Crystal; Symmetry; Case; Functional; Remark; Computed VBM–CBM gap [eV]; observed
Nb1 Si4 Ti3; Pm, No. 6; -; hybrid DFT (HSE06); -; 0.0; -
O6 Sc1 Sr2 Ta1; P4/mmm, No. 123; in the Ba2ScTaO6 lattice; WC; -; 3.0; -
Ag3 Ca1 Zn2; P6/mmm, No. 191; -; hybrid DFT (HSE06); -; 0.0; -
C2 Cr2 Mo1 Nb1; P4mm, No. 99; -; hybrid DFT (HSE06); -; 0.0; -
cubic germanium(II) telluride; Fm-3m, No. 225; -; hybrid DFT (HSE06); -; 0.5; GeTe (R3m): optical gap 0.8 eV (crystalline, approximate absorption edge, probably Burstein-shifted above the true gap)
Ba1 O6 Sr2 W1; C2/m, No. 12; -; DFT-PBEsol; -; 2.8; -
Al1 Br1 S1; Pmn21, No. 31; in the GaSBr lattice; HSE06+D3; -; 3.8; -
Br3 Cl1 H3 I2 Y3; Cm, No. 8; -; HSE06+D3(BJ); -; 4.3; -
copper germanium telluride; Imm2, No. 44; -; PBEsol+D3(BJ); -; 0.0; -
Ba2Sr2Bi2O; I4/mmm; -; r2SCAN+rVV10; -; 1.0; -
Al1 B1 N1 P1; Pmc21, No. 26; -; PBEsol0; -; 2.2; -
As1 Ta3; Pm-3n, No. 223; in the V3As lattice; hybrid DFT (HSE06); -; 0.0; -
Be1 S2 Zn1; P-4m2, No. 115; at a pressure of 1.5 GPa; PBEsol+D3(BJ); -; 2.8; -
V; Im-3m; +1.5% uniaxial strain along [111]; DFT (r2SCAN); -; 0.0; unstrained V (Im-3m): band gap 0 eV (a metal, no gap)
ramsdellite TiO2; Pnma; at 10 GPa; hybrid DFT (HSE06); -; 4.3; TiO2 (phase not stated) at ambient pressure: band gap 3.0 eV (298 K)
Pt1 S2 Se2 Ti1; P-3m1, No. 164; at a pressure of 3 GPa; rVV10; -; 0.0; -
ScGeSe3; Cmc21; +1% biaxial strain in the (010) plane, other dimensions held; hybrid DFT (HSE06); -; 0.0; -
Al4 Ni1 Zn1; I41/amd, No. 141; -; HISS; -; 0.0; -
Cd1 H5 Rb3; I4/mcm, No. 140; in the Cs3CdH5 lattice; rev-vdW-DF2; -; 3.1; -
GeSe2; I4/mcm; -; DFT (LDA); -; 0.0; GeSe2 (amorphous): optical gap 2.1 eV (298 K)
Cu1 Hf1 Rh1 Zn1; I-4m2, No. 119; -; mBEEF; -; 0.0; -
Au1 I3 Rb4; Cmmm, No. 65; -; CAM-B3LYP; -; 6.5; -
orthorhombic perovskite bismuth indate; Pna21, No. 33; -; r2SCAN0; -; 5.3; -
In3Al4SbAs6; Cm; -; N12; -; 0.4; -
NiAu2CuSn2; Immm; +1.5% uniaxial strain along [001]; hybrid DFT (HSE06); -; 0.0; -
Ba1 Bi2 Sr2; P-3m1, No. 164; in the BaSr2Sb2 lattice; hybrid DFT (HSE06); -; 0.8; -
zinc titanium nitride; I-42d, No. 122; applied [001]–[100] shear of +1.12%; DFT (r2SCAN); -; 2.0; -
Ca3 N6 W2; I4/mmm, No. 139; under biaxial strain of -2.4% in the (001) plane; hybrid DFT (HSE06); -; 0.0; -
Ni3 Rh2; I4/mmm, No. 139; -; hybrid DFT (HSE06); doubtful: the cell isn't fully relaxed; 0.0; -
HgO2; Pa-3; -; hybrid DFT (HSE06); doubtful; 0.9; -
Pd1 Pt1 Sc1 Y1; Amm2, No. 38; -; r2SCAN+SOC; -; 0.0; -
rutile SnO2; P42/mnm; -2.4% biaxial strain in the (100) plane; DFT-PBEsol; -; 1.2; unstrained SnO2 (P42/mnm): band gap 3.6 eV (300 K, optical)